Simulation summary

compound; symmetry; method; remark; formation energy from the elements [eV per atom]; experimental value
monoclinic Pb5S3Se3Sn; Cm; PET-OMat-S (machine-learned potential); -; -0.53; -
orthorhombic S4SnW; Pmmn; r2SCAN+rVV10; -; -0.44; -
tetragonal NaPoSe2; I41/amd; r2SCAN+SOC; doubtful: it includes the strain energy of another functional's geometry; -0.59; -
triclinic Br3Cl3KNa2Y; P1; DFT-PBEsol; -; -1.99; -
tetragonal ScY2Zn; P4mm; DFT-r2SCAN; -; -0.17; -
tetragonal ordered GaAs0.8Sb0.2; I-4m2; SevenNet-0 (machine-learned potential); -; -0.29; -
monoclinic Pb4S2SeTe; C2/m; DFT (LDA); doubtful: it includes the strain energy of another functional's geometry; -0.57; -
hexagonal Au3Pd; P63/mmc; PET-OMAD-S (machine-learned potential); -; -0.07; Au3Pd (alloy, Fm-3m): formation enthalpy = -32 kJ/mol (298 K, direct reaction calorimetry)
Bi8Te3; R-3m; SCAN+rVV10; -; -0.07; -
tetragonal CuFe2Ti2Zr; I4mm; MS2; doubtful: it includes the strain energy of another functional's geometry; -0.25; -
HfFeGe; I4/mmm; DFT-PBEsol; -; -0.60; -
orthorhombic vanadium dioxide; Cmcm; DFT-r2SCAN; -; -2.59; V2O4 (monoclinic distorted rutile, P21/c): formation enthalpy = -341.2 kcal/mol (298.15 K)
tetragonal MgNiRh2; I-4m2; DFT (LDA); doubtful: it includes the strain energy of another functional's geometry; -0.13; -
orthorhombic ordered Sn1.5Si1.5N4; Imm2; SevenNet-l3i5+D3(BJ) (machine-learned potential); -; -0.37; -
orthorhombic Se4TaW; Pmma; MS-B86bl; doubtful: it includes the strain energy of another functional's geometry; -0.59; -
orthorhombic PtSe5Ta; Cmcm; DFT-r2SCAN; doubtful: it includes the strain energy of another functional's geometry; -0.60; -